formula  space group  system  method  remark  result  expt.
rhombohedral perovskite BiAlO$_{3}$  -  under +6.75% shear between [1$\bar{1}$00] and [11$\bar{2}$0]  r2SCAN  without LO-TO splitting  ω$_{max}$(Γ) 744 cm-1  -
AgCuF6  R-3  -1.2% biaxial strain in the (11-20) plane  HSE06  -  min. optical phonon freq. at Γ (imag. as negative) 128.0 cm-1  -
Cd3Zn2Se2Te3  R3m  -  Stillinger-Weber (force field)  -  Hill shear modulus 23.06 GPa; polycrystalline Young's modulus (Hill) 60.04 GPa; stiffness matrix element C11 81.55 GPa; stiffness matrix element C12 35.13 GPa; stiffness matrix element C13 33.01 GPa; stiffness matrix element C33 89.37 GPa  -
PtS$_{2}$  P6$_{3}$mc, #186  -  r²SCAN+rVV10  -  mass density 7.430 g/cm3; mean NN distance 2.387 angstrom; cell parameter a 3.538 angstrom; unit cell dimension c 10.69 angstrom; average Pt-site bond length (6 nearest neighbors) 2.388 angstrom  PtS2 (P-3m1): density 7.66 g/cm³ (298 K)
GeSiO$_{4}$  P2$_{1}$/c, #14  -  WC  doubtful: it includes the strain energy of another functional's geometry  formation energy from the elements -2.17 eV atom⁻¹  -
NbSn$_{3}$S$_{8}$  P$\bar{3}$m1, #164  -  r²SCAN+rVV10  doubtful: it includes the strain energy of another functional's geometry  ΔH$_{mix}$ relative to SnS$_{2}$ (P$\bar{3}$m1) and NbS$_{2}$ (P$\bar{3}$m1) 64.61 meV/atom  -
In$_{4}$Al$_{2}$P$_{3}$Sb$_{3}$  P3m1, #156  -  AM05  -  volume per atom 28.3 Å³ per atom  -
Mg$_{2}$HgZnTe$_{4}$  P$\bar{4}$m2, #115  -  PBEsol  -  volume per atom 32.2 Å³ per atom  -
Cs$_{2}$TlInTe$_{2}$  Pm, #6  2/2 SL  HSE06  -  calculated E$_{gap}$ 1.66 eV  -
CrAu$_{4}$  C2/m, #12  -  HISS  -  magnetic moment 0.00 Bohr magnetons per atom  -
Na2LiInBr4Cl2  P1  -  PBEsol  -  formation energy from the elements -1.46 eV atom⁻¹  -
MnGa2Se4  I-4  -1.2% biaxial strain in the (001) plane  PET-OMat-S (machine-learned potential)  -  volume per atom 25.5 Å³ per atom  unstrained MnGa2Se4 (I-4): volume 24.76 Å³/atom (diffraction)